crystal  space group  system  theory  remark  result  observed
Ag2CuSn  Pmn21  under biaxial strain of -3.6% in the (001) plane  PBEsol  -  cell length a 4.456 Å; cell length b 4.806 Å; length of lattice vector c 6.177 Å; D_calc 9.991 g cm⁻³; mean nearest-neighbor separation 2.771 Å; minimum first-shell distance around Cu 2.767 Å  -
NbSi7C8  P3m1  -  SevenNet-0 (machine-learned potential)  -  enthalpy of formation -0.23 eV/atom  -
BaCa2Sb2  P-3m1  -  RPBE  -  harmonic average of the effective mass of holes over crystal directions 0.548 m_e  -
LaNbCoAu  Amm2  -  PBEsol  -  D_calc 9.993 g cm⁻³; mean nearest-neighbor separation 2.635 Å; cell length a 3.628 Å; cell length b 3.341 Å; length of lattice vector c 13.37 Å; avg. NN distance at the Nb site (7 neighbors) 2.694 Å  -
anatase HfO2  -  -  LDA  -  frequency of the lowest Γ-point optical mode (negative values denote imaginary frequencies) 118.9 cm-1; mean clamped-ion dielectric constant 4.087; directionally averaged long-wavelength refractive index 2.022; n_e − n_o -0.022  HfO2 (phase not stated): electronic permittivity = 4 (refractive index squared), refractive index = 1.95 (infrared)
Hf4CN3  Pm-3m  -  r²SCAN+rVV10  -  density of states within about 0.2 eV of the Fermi energy 0.257 states/eV per atom  -
4H-SiC  -  under biaxial strain of -0.8% in the (0001) plane  EDIP (force field)  -  cell volume per atom 10.3 A^3/atom  unstrained SiC (R3m): volume = 10.33 Å³/atom (diffraction)
TaNb2V2N5  R3m  -  WC  -  density of states within about 0.2 eV of the Fermi energy 0.640 states/eV per atom  -
W2NbGeSi5  I4mm  -  PET-MAD-S 1.6 (machine-learned potential)  -  elastic constant C44 178.6 GPa; Hill-averaged Poisson ratio 0.165; longitudinal sound velocity v_l (polycrystalline) 6.641 km/s; speed of sound (shear waves, polycrystal) 4.206 km/s; elastic Debye temperature θ_D 572.2 K  -
V3Al  Pm-3n  -  r²SCAN  -  cell volume per atom 13.7 A^3/atom  -
B2 ScRu  Pm-3m  pressure: 8 GPa  PBEsol  -  cell length a 3.121 Å; D_calc 7.978 g cm⁻³; mean nearest-neighbor separation 2.703 Å; minimum first-shell distance around Ru 2.703 Å; longest Ru bond length in the first coordination shell 2.703 Å; volume change -4.529 %  ScRu (B2, Pm-3m) at ambient pressure: density = 7.4 g/cm³; ScRu (Pm-3m) at ambient pressure: a = 3.203 Å (experimental lattice constant quoted from earlier work)
Ba2ZrTiO6  Fm-3m  under biaxial strain of +1% in the (001) plane  LDA  -  average electron effective mass 0.56 m_e  -
zinc-blende ZnS  F-43m  -  PBEsol  -  cell volume per atom 19.2 A^3/atom  volume = 20.51 Å³/atom (diffraction)
TaVSe5  I4mm  pressure: 8 GPa  WC  -  density of states within about 0.2 eV of the Fermi energy 0.559 states/eV per atom  -
Ti3VSi2Ge2  Pmmm  pressure: 4 GPa  AM05  -  density of states within about 0.2 eV of the Fermi energy 0.664 states/eV per atom  -
WGeSi  Pm  -  PBE  -  cell volume per atom 14.6 A^3/atom  -
LaBiFe2O6  R3  -  MACE-MPA-0 (machine-learned potential)  -  elastic constant C44 53.62 GPa  -
Sn3Sb4  Fd-3m  pressure: 3 GPa  PBEsol  -  D_calc 6.362 g cm⁻³; mean nearest-neighbor separation 2.821 Å; minimum distance from Sn to any other atom 2.778 Å  -
TiMoSe4  P2/m  -  PBE  doubtful: it includes the strain energy of another functional's geometry  enthalpy of formation -0.76 eV/atom  -
As8Te9  R-3m  -  PBE+D3(BJ)  -  density of states within about 0.4 eV of the Fermi energy 0.182 states/eV per atom  -
Co2Pt2PdNi  C2/m  pressure: 6 GPa  SevenNet-0 (machine-learned potential)  -  cell volume per atom 13.1 A^3/atom  -
L12 AuCu3  -  -  LAK  doubtful  ⟨v_F⟩ 9.312 10⁵ m/s  -
MgHg3S3Se  Pm  under biaxial strain of +1% in the (001) plane  PBE  -  energy difference ΔE with respect to the unstrained lattice 1.119 meV/atom; mean in-plane stress (negative in compression) 0.688 GPa  -
SnSe2  P6222  -  GLLB-SC  -  calculated E_g^dir 0.723 eV  SnSe2 (P-3m1): smallest direct gap = 1.62 eV (optical measurement)